Sc3O (space group R-3c) | PBEsol (remark: without LO-TO splitting) | highest Γ-point phonon frequency: 370 cm^-1
Au3Ag2 (space group C2/m) | r2SCAN+rVV10 | average DOS within approximately ±0.2 eV of the Fermi level: 0.247 states/eV per atom
Sc3NbO (space group Pm-3m) | PBEsol | atomic volume: 16.7 Å3/atom
trigonal Zn4S2SeTe (space group P3m1, No. 156) | r2SCAN | minimum optical phonon frequency ω_min at the Γ point (imaginary modes negative): 39.88 cm^-1 | average lattice thermal conductivity at 300 K: 10.14 W/m·K | κ_lat ⊥ c at 300 K: 11.20 W/m·K | κ_ph ∥ c at 300 K: 8.032 W/m·K | Tr(κ_L)/3 at 300 K with zero isotopic mass variance: 10.57 W/m·K
FeB2 (space group P63/mmc) | rVV10 | atomic volume: 7.7 Å3/atom [experimental value: FeB2 (P6/mmm): volume 8.12 Å³/atom (diffraction)]
tetragonal Rb2Mg2AsSb (space group P4mm, No. 99) | r2SCAN (remark: doubtful) | average lattice thermal conductivity at 300 K: 2.442 W/m·K | κ_lat ⊥ c at 300 K: 3.202 W/m·K | κ_ph ∥ c at 300 K: 0.921 W/m·K | Tr(κ_L)/3 at 300 K with zero isotopic mass variance: 2.476 W/m·K
monoclinic Cd2Ge2AsP3 (space group C2, No. 5), +1% uniaxial strain along [100] | PBEsol (remark: without LO-TO splitting) | highest Γ-point phonon frequency: 366 cm^-1
monoclinic Pb2Ge3C (space group Cm, No. 8) | rMS-RPBEl | calculated band gap: 0.00 eV
cubic HfAuGa intermetallic (space group F-43m, No. 216) | PET-OMat-S (machine-learned potential) | minimum optical phonon frequency ω_min at the Γ point (imaginary modes negative): 151.4 cm^-1
double perovskite Ba2MgTeO6 | OFR2 (remark: doubtful) | hole conductivity effective mass (directional harmonic mean): 1.209 mₑ
rhombohedral Cd2In2O5 (cadmium indium oxide) (space group R3m, No. 160) | r2SCAN | electron effective mass m*: 0.14 mₑ
orthorhombic FrLiHgTeSe (space group C222_1, No. 20) | r2SCAN | hole conductivity effective mass (directional harmonic mean): 0.403 mₑ | frequency of the highest optical mode at Γ in the computed cell: 283.3 cm^-1 | mixing energy relative to FrLiHgSe2 and FrLiHgTe2 in the I-4m2 structure: 8.726 meV/atom
HfRhNiZn (space group I-4m2) | LDA | average DOS within approximately ±0.2 eV of the Fermi level: 0.341 states/eV per atom | average band velocity magnitude at E_F: 5.775 10⁵ m/s
tetragonal potassium tetrafluoroaurate(III) (KAuF4) (space group I4/mcm, No. 140) | HSE06 | atomic volume: 17.9 Å3/atom [experimental value: volume 17.01 Å³/atom (diffraction)]
NbW4VC6 (space group P-6m2) | r2SCAN | intrinsic resistivity at 300 K: 39.4 μΩ cm
rhombohedral RbNa2YCl6 (rubidium sodium yttrium chloride) (space group R3, No. 146) | r2SCAN | calculated minimum direct band gap: 5.847 eV
rhombohedral potassium azide (KN3) (space group R-3m, No. 166), +4.5% shear strain between [1-100] and [11-20] | r2SCAN | ε_s: 4.2 [experimental value: unstrained KN3 (I4/mcm): static permittivity 6.9]
cubic manganese aluminum (MnAl) (space group Pm-3m, No. 221) | HISS | calculated band gap: 0.00 eV
rhombohedral SrZnAsI (space group R-3m, No. 166) | LDA (remark: doubtful: the gap is so narrow that the bands may be inverted) | hole conductivity effective mass (directional harmonic mean): 0.249 mₑ
trigonal MgZn3S2Se2 (space group P3m1, No. 156), on the lattice of CdZn3S2Se2 | PBEsol | minimum optical phonon frequency ω_min at the Γ point (imaginary modes negative): 43.58 cm^-1
tetragonal Rb2ZnSnTe4 (rubidium zinc tin telluride) (space group I-42m, No. 121) | DD-PBE0 | calculated band gap: 1.65 eV
monoclinic Ga2Al2As3Sb (space group C2, No. 5) | GFN1-xTB (tight binding) | θ_D from elastic constants: 266.7 K
hexagonal Mo2Al2C (molybdenum aluminum carbide) (space group P6_3/mmc, No. 194) | BEEF-vdW | average DOS within approximately ±0.2 eV of the Fermi level: 0.387 states/eV per atom
tetragonal FeMn4 intermetallic (space group I4/m, No. 87), at 4 GPa | PBEsol | average DOS within approximately ±0.4 eV of the Fermi level: 1.242 states/eV per atom | frequency of the highest optical mode at Γ in the computed cell: 299.2 cm^-1 | largest local spin magnetic moment μ_spin: 1.212 μB
cubic MgScCu2 intermetallic (space group Fm-3m, No. 225) | PBEsol | atomic volume: 15.7 Å3/atom
tetragonal TaZn2 intermetallic (space group I4/mmm, No. 139) | PBEsol | minimum optical phonon frequency ω_min at the Γ point (imaginary modes negative): 132.6 cm^-1 | basal-plane resistivity due to electron-phonon scattering at 300 K: 7.469 μΩ cm | phonon-limited resistivity along the c axis at 300 K: 28.07 μΩ cm | electron-phonon mass enhancement parameter λ: 0.262 | electron mean free path (EMFP) at 300 K: 14.49 nm
Ta3Ti3N4 (space group P4mm), on the lattice of Ta3W3N4 | HSE06 | calculated band gap: 0.00 eV
RbBaBi (space group P4/nmm) | PBEsol (remark: without LO-TO splitting) | highest Γ-point phonon frequency: 92 cm^-1
trigonal SrCuO6I (space group P312, No. 149) | HSE06 (remark: doubtful: two programs disagree under PBEsol) | magnetic moment: 0.22 μB/atom
tetragonal LiNa2AgI4 (lithium sodium silver iodide) (space group I-42m, No. 121) | DD-RSH-CAM | calculated band gap: 5.65 eV
orthorhombic Na2AgBi intermetallic (space group Cmcm, No. 63) | PET-OMAD-S+D3(BJ) (machine-learned potential) (remark: without LO-TO splitting) | highest Γ-point phonon frequency: 209 cm^-1
BiPTe (space group C2/m), at 1 GPa | PBEsol+D3(BJ) | average DOS within approximately ±0.2 eV of the Fermi level: 0.506 states/eV per atom